Computed values

We ran PBEsol on MgIn2S4 [Imma] (remark: in the model cell's axes, which needn't be the real crystal's) and found that its stiffness matrix element C11 is 122 GPa, its stiffness matrix element C12 is 38.5 GPa, its stiffness matrix element C13 is 62.5 GPa, its stiffness matrix element C33 is 91.9 GPa, its stiffness matrix element C44 is 37.8 GPa and its stiffness matrix element C66 is 14.6 GPa.

We ran revPBE on bismuthinite (Bi2S3) (remark: it relaxed far from the starting structure; from a calculation that gave no moduli) and found that its stiffness matrix element C11 is 1.4 GPa, its stiffness matrix element C12 is 0.9 GPa, its stiffness matrix element C13 is 3.3 GPa, its stiffness matrix element C33 is 16.9 GPa, its stiffness matrix element C44 is 16.9 GPa and its stiffness matrix element C66 is -0.8 GPa.

Experimentally, Cs (Im-3m) has a C11 of 2.47 GPa (bcc), a C12 of 2.06 GPa (cubic, single crystal, 78 K) and a C44 of 1.44 GPa (bcc, single crystal, 280 K). When Cs [Im-3m, #229] is calculated with PBE0 (remark: from a calculation that gave no moduli), the stiffness matrix element C11 is 2.1 GPa, the stiffness matrix element C12 is 1.9 GPa, the stiffness matrix element C13 is 1.9 GPa, the stiffness matrix element C33 is 2.1 GPa, the stiffness matrix element C44 is 0.9 GPa and the stiffness matrix element C66 is 0.9 GPa.

When Re3B [Cmcm] is calculated with rVV10 (remark: from a calculation that gave no moduli), the stiffness matrix element C11 is 568 GPa, the stiffness matrix element C12 is 249 GPa, the stiffness matrix element C13 is 247 GPa, the stiffness matrix element C33 is 522 GPa, the stiffness matrix element C44 is -42.5 GPa and the stiffness matrix element C66 is 226 GPa.

We ran B3LYP on cubic Laves phase NbCr2 (remark: from a calculation that gave no moduli) and found that its stiffness matrix element C11 is 212 GPa, its stiffness matrix element C12 is 257 GPa, its stiffness matrix element C13 is 257 GPa, its stiffness matrix element C33 is 212 GPa, its stiffness matrix element C44 is 42.2 GPa and its stiffness matrix element C66 is 42.2 GPa.

We ran rev-vdW-DF2 on inverse spinel NiFe2O4 [Imma, #74] (remark: in the model cell's axes, which needn't be the real crystal's) and found that its stiffness matrix element C11 is 263 GPa, its stiffness matrix element C12 is 124 GPa, its stiffness matrix element C13 is 137 GPa, its stiffness matrix element C33 is 249 GPa, its stiffness matrix element C44 is 64.3 GPa and its stiffness matrix element C66 is 51.7 GPa.

When ilmenite FeTiO3 is calculated with PBE+U (remark: in the listed cell's axes, as a mean over any domains of the calculated P-1 structure), the stiffness matrix element C11 is 280 GPa, the stiffness matrix element C12 is 147 GPa, the stiffness matrix element C13 is 102 GPa, the stiffness matrix element C33 is 227 GPa, the stiffness matrix element C44 is 42.4 GPa and the stiffness matrix element C66 is 66.4 GPa.

When KCN [Pmmn] is calculated with r2SCANh (remark: in the model cell's axes, which needn't be the real crystal's), the stiffness matrix element C11 is 27.8 GPa, the stiffness matrix element C12 is 3.9 GPa, the stiffness matrix element C13 is 20.1 GPa, the stiffness matrix element C33 is 39.9 GPa, the stiffness matrix element C44 is 3.1 GPa and the stiffness matrix element C66 is 4.6 GPa.

When SiB6 [Pm-3m, #221] is calculated with revTPSS (remark: from a calculation that gave no moduli), the stiffness matrix element C11 is 413 GPa, the stiffness matrix element C12 is 23.9 GPa, the stiffness matrix element C13 is 23.9 GPa, the stiffness matrix element C33 is 413 GPa, the stiffness matrix element C44 is -11.6 GPa and the stiffness matrix element C66 is -11.6 GPa.

In the lab, CrN (Fm-3m) shows a C11 of 540 GPa (film, X-ray diffraction strain analysis of a polycrystalline coating). When rock-salt CrN [Fm-3m] is calculated with optB88-vdW (remark: in the listed cell's axes, as a mean over any domains of the calculated Pmmn structure), the stiffness matrix element C11 is 555 GPa, the stiffness matrix element C12 is 106 GPa, the stiffness matrix element C13 is 106 GPa, the stiffness matrix element C33 is 555 GPa, the stiffness matrix element C44 is 123 GPa and the stiffness matrix element C66 is 123 GPa.

When W5B21 [P6_3/m, #176] is calculated with RPBE (remark: in the model cell's axes, which needn't be the real crystal's), the stiffness matrix element C11 is 594 GPa, the stiffness matrix element C12 is 105 GPa, the stiffness matrix element C13 is 138 GPa, the stiffness matrix element C33 is 514 GPa, the stiffness matrix element C44 is 250 GPa and the stiffness matrix element C66 is 244 GPa.

When Eu [Im-3m, #229] is calculated with HSEsol (remark: in the listed cell's axes, as a mean over any domains of the calculated Cmme structure), the stiffness matrix element C11 is 19.3 GPa, the stiffness matrix element C12 is 10.2 GPa, the stiffness matrix element C13 is 10.2 GPa, the stiffness matrix element C33 is 19.3 GPa, the stiffness matrix element C44 is 16.6 GPa and the stiffness matrix element C66 is 16.6 GPa.